{"compound": "ordered AlSb₀.₆As₀.₄", "space_group": "No. 8", "system": "+1.5% equibiaxial strain in (001)", "method": "MS2", "theoretical band gap [eV]": 1.42}
{"compound": "CaCuPtSi₂", "space_group": "No. 119", "method": "HSE06", "theoretical band gap [eV]": 0.00}
{"compound": "Ba2Ca8ZnCd", "space_group": "I4/mmm", "method": "HSE12s", "theoretical band gap [eV]": 0.00}
{"compound": "LaGaGe", "space_group": "P6/mmm", "method": "HSE06", "theoretical band gap [eV]": 0.00}
{"compound": "ordered Mg₀.₅Cd₀.₅CN₂", "space_group": "No. 166", "system": "superlattice with a 1 + 1 repeat", "method": "r2SCAN", "theoretical band gap [eV]": 3.46}
{"compound": "ordered AlP₀.₅Sb₀.₅", "space_group": "No. 122", "method": "DD-RSH-CAM", "theoretical band gap [eV]": 1.85}
{"compound": "Nb8Al", "space_group": "Fmmm", "method": "rev-vdW-DF2", "theoretical band gap [eV]": 0.00}
{"compound": "ordered Ba₀.₅Sr₀.₅Ge₂Sb₂", "space_group": "No. 10", "method": "r2SCANh", "theoretical band gap [eV]": 0.25}
{"compound": "Cd₃Te₂Cl₂", "space_group": "No. 199", "method": "AM05", "theoretical band gap [eV]": 1.57}
{"compound": "PdSnS₃", "space_group": "No. 12", "method": "HSE06", "theoretical band gap [eV]": 1.97}
{"compound": "CuAlF₆", "space_group": "No. 148", "method": "HSE06", "theoretical band gap [eV]": 3.77}
{"compound": "VMo₂", "space_group": "No. 12", "method": "HSE06", "theoretical band gap [eV]": 0.00}
{"compound": "AgCNS", "space_group": "No. 58", "system": "+1.5% equibiaxial strain in (001)", "method": "PBEsol", "theoretical band gap [eV]": 2.09, "experiment": "AgCNS (C2/c): band gap = 3.4 eV (powder, nanostructure, diffuse reflectance)"}
{"compound": "SnGe2Si5", "space_group": "Pmm2", "system": "-1.2% biaxial strain in the (100) plane", "method": "HSE06", "theoretical band gap [eV]": 0.68}
{"compound": "TaNi", "space_group": "No. 129", "system": "constrained to the TaPd lattice", "method": "HSE06", "theoretical band gap [eV]": 0.00}
{"compound": "WNi2Al3", "space_group": "P4/mmm", "method": "HSE03+SOC", "theoretical band gap [eV]": 0.00}